{"formula": "Mg(NO3)2·2H2O", "sg": "P21/c", "xc": "r2SCAN+rVV10", "theoretical band gap [eV]": 4.14}
{"formula": "Cs2CdI4", "sg": "C2221", "xc": "r2SCAN+rVV10", "theoretical band gap [eV]": 3.54}
{"formula": "LaTaON2", "sg": "I212121", "xc": "DD-r2SCANH with spin-orbit coupling", "theoretical band gap [eV]": 1.78, "experiment": "LaTaON2 (perovskite): optical gap 2.0 eV (powder, from absorption onset wavelength, diffuse reflectance)"}
{"formula": "dolomite-type CaSn(BO3)2", "xc": "evGW0", "theoretical band gap [eV]": 7.04}
{"formula": "NaYO2", "sg": "C2/c", "xc": "HSE06", "theoretical band gap [eV]": 5.97}
{"formula": "BeInAlTe4", "sg": "I-4", "xc": "HSEsol", "theoretical band gap [eV]": 1.69}
{"formula": "LaAsBr6", "sg": "P3", "xc": "r2SCAN", "theoretical band gap [eV]": 3.22}
{"formula": "Na2Li5O2Cl3", "sg": "I4/mmm", "xc": "DD-r2SCANH", "theoretical band gap [eV]": 7.60}
{"formula": "HfO2", "sg": "P4/nbm", "xc": "HSE06", "theoretical band gap [eV]": 5.84, "experiment": "HfO2 (phase not stated): band gap 5.55 eV"}
{"formula": "RbKGe2Cl6", "sg": "P21", "xc": "HSE06", "theoretical band gap [eV]": 4.50}
{"formula": "Li2AlCrO4", "sg": "R-3m", "xc": "HSE06", "theoretical band gap [eV]": 5.18}
{"formula": "Cu2(OH)F3", "sg": "Pc", "xc": "r2SCANh", "theoretical band gap [eV]": 2.94}
{"formula": "La2ScAlO6", "sg": "C2/m", "xc": "HSE06", "theoretical band gap [eV]": 5.49}
{"formula": "CaMg3GeN4", "sg": "Cm", "xc": "HSE06", "theoretical band gap [eV]": 2.32}
{"formula": "Sr2Bi2O2Se3", "sg": "C2/m", "xc": "HSE06", "theoretical band gap [eV]": 1.64}
{"formula": "NaCuCl2", "sg": "R-3m", "xc": "HSE06", "theoretical band gap [eV]": 4.54}
{"formula": "Na9Fe3S8", "sg": "Cm", "xc": "r2SCAN", "theoretical band gap [eV]": 1.12}
{"formula": "BaHfSe3", "sg": "Pnma", "xc": "HSE06", "theoretical band gap [eV]": 1.62}
{"formula": "CaAl2O3(TeO3)", "sg": "R3", "xc": "HSE06", "theoretical band gap [eV]": 4.37}
{"formula": "Li2MgTiO4", "sg": "Aem2", "xc": "r2SCAN", "theoretical band gap [eV]": 2.68}
{"formula": "MgSiO2(OH)2", "sg": "P21/c", "xc": "DD-r2SCANH", "theoretical band gap [eV]": 9.24}
{"formula": "Ba(ClO3)2", "sg": "Fdd2", "xc": "HSE06", "theoretical band gap [eV]": 7.13}
{"formula": "AgCoP2Se6", "sg": "P-31c", "xc": "an optimally tuned hybrid with spin-orbit coupling", "theoretical band gap [eV]": 1.44}
{"formula": "Cr2MoO6", "sg": "P42/mnm", "xc": "r2SCAN+rVV10", "theoretical band gap [eV]": 0.58}
{"formula": "chalcopyrite CdGeAs2", "sg": "I-42d", "xc": "HSE06", "theoretical band gap [eV]": 0.52, "experiment": "band gap 0.57 eV"}
{"formula": "Na3TaS4", "sg": "P-421c", "xc": "HSE06", "theoretical band gap [eV]": 3.15}
{"formula": "GaAl3N4", "sg": "P63mc", "xc": "HSE06", "theoretical band gap [eV]": 4.94, "experiment": "Al0.75Ga0.25N (alloy, wurtzite, P63mc): band gap 5.25 eV (film, 300 K, deep-UV photoluminescence)"}
{"formula": "K2NaSb", "sg": "P63/mmc", "xc": "HSE06", "theoretical band gap [eV]": 0.95}
{"formula": "Li3Ni2RuO6", "sg": "C2/m", "xc": "r2SCAN+U", "theoretical band gap [eV]": 0.00}
{"formula": "rhombohedral double perovskite Ba2BiTaO6", "xc": "DD-RSH-CAM with spin-orbit coupling", "theoretical band gap [eV]": 3.70, "experiment": "Ba2BiTaO6 (R-3): band gap 3.2 eV (film, 40 nm, optical absorption)"}
{"formula": "beta-Pb3(PO4)2", "xc": "r2SCAN+rVV10", "theoretical band gap [eV]": 3.82}
{"formula": "MgNiF4", "sg": "Cmmm", "xc": "r2SCAN+U", "theoretical band gap [eV]": 5.04}